We ran r2SCAN+D3(BJ) on Ag2RaSiS4 [I-42m, no. 121] and found that its static dielectric constant is 9.6.
When LiGaTe2 (lithium gallium telluride) [P-4m2, no. 115] is calculated with GGA-PBEsol (remark: doubtful), the static dielectric constant is 10.6.
We ran GGA-PBEsol on CdZn3SeTe3 [R3m, no. 160] (under an applied pressure of 2 GPa) (remark: doubtful) and found that its static dielectric constant is 11.0.
When LaScTa2O8 (lanthanum scandium tantalum oxide) [C2, no. 5] is calculated with GGA-PBEsol, the static dielectric constant is 32.4.
In experiments on BeO (P63mc), the static permittivity is 7.35 (293 K, dielectric measurement at 2 MHz). We ran AM05 on beta-BeO and found that its static dielectric constant is 6.9.
We ran GGA-PBEsol on Ag2CdGeCl6 [R3, no. 146] and found that its static dielectric constant is 18.9.
When Lu2Se3 (lutetium selenide) [P2_1/m, no. 11] is calculated with GGA-PBEsol (remark: doubtful), the static dielectric constant is 18.1.
We ran GGA-PBEsol on CdMg4SSe4 [Imm2, no. 44] and found that its static dielectric constant is 7.8.
When K2CdSnS4 (potassium cadmium tin sulfide) [I-4, no. 82] (under an applied pressure of 0.5 GPa) is calculated with r2SCAN meta-GGA, the static dielectric constant is 10.7.
We ran GGA-PBEsol on CsRbIn2O4 (cesium rubidium indium oxide) [I-4, no. 82] and found that its static dielectric constant is 11.2.
Experimentally, GaP (cubic, F-43m) has a static permittivity of 11.1. We ran GGA-PBEsol on 2H-GaP (remark: doubtful) and found that its static dielectric constant is 12.3.
We ran r2SCAN+D3(BJ) on Mg4ZrSnO8 (magnesium zirconium tin oxide) [P2/m, no. 10] and found that its static dielectric constant is 13.1.
When CdIn2SeTe3 [P1, no. 1] is calculated with GGA-PBEsol (remark: doubtful), the static dielectric constant is 13.2.
We ran GGA-PBEsol on K3VO4 (potassium vanadium oxide) [I-42m, no. 121] and found that its static dielectric constant is 6.1.
When FrLuSe2 [R-3m] is calculated with r2SCAN meta-GGA, the static dielectric constant is 12.3.
We ran GGA-PBEsol on KSiH3 [P2_1/m, no. 11] and found that its static dielectric constant is 7.6.
We ran GGA-PBEsol on Ga3AlP2As2 [P3m1, no. 156] (+2.4% uniaxial deformation along [1-100]) (remark: doubtful) and found that its static dielectric constant is 13.2.
When SnHfSiGeO7 [P1, no. 1] (-3.6% uniaxial deformation along [001]) is calculated with r2SCAN meta-GGA, the static dielectric constant is 20.7.
We ran r2SCAN+D3(BJ) on ordered Hf0.75Ti0.25O2 [C2/m, no. 12] and found that its static dielectric constant is 63.8.
We ran r2SCAN meta-GGA on NaK2TlBr4 (sodium potassium thallium bromide) [Cmmm, no. 65] and found that its static dielectric constant is 9.8.
When MgCd3Se2Te2 [Cmm2, no. 35] is calculated with GGA-PBEsol (remark: doubtful), the static dielectric constant is 10.6.
When CsTiO6I [P312, no. 149] (-3% equibiaxial strain in (0001)) is calculated with GGA-PBEsol, the static dielectric constant is 10.1.
When InGaAl4P2As4 [Cm] (+3% biaxial strain in the (100) plane, other dimensions held) is calculated with GGA-PBEsol (remark: doubtful), the static dielectric constant is 13.3.
When CsNbCl6 (cesium niobium chloride) [R-3, no. 148] (under an applied pressure of 8 GPa) is calculated with GGA-PBEsol, the static dielectric constant is 9.0.
When K2PbSTe [P2_1/m, no. 11] (+1.2% [100]/[010] shear strain) is calculated with GGA-PBEsol, the static dielectric constant is 10.1.
We ran GGA-PBEsol on Ga2Al2NP3 [C2] (remark: doubtful) and found that its static dielectric constant is 12.6.
Experimentally, unstrained V2O5 (Pmmn) has a static permittivity of 13.8. We ran GGA-PBEsol on B-V2O5 [C2/c, no. 15] (+3% equibiaxial strain in (010)) and found that its static dielectric constant is 108.2.
We ran GGA-PBEsol on CsBrF2 [Pnnm] (+1.5% biaxial strain in the (010) plane, other dimensions held) and found that its static dielectric constant is 6.2.
We ran r2SCAN meta-GGA on LaY2Tl3Se6 (lanthanum yttrium thallium selenide) [C2/m, no. 12] and found that its static dielectric constant is 21.9.
We ran GGA-PBEsol on KRb2TeF [P4/mmm] and found that its static dielectric constant is 10.8.
We ran r2SCAN meta-GGA on CdCN2 [R-3m, no. 166] (+1% biaxial strain in (0001), no Poisson relaxation) and found that its static dielectric constant is 11.7.
When Ag2NbAsO6 [P-1, no. 2] is calculated with r2SCAN meta-GGA, the static dielectric constant is 13.4.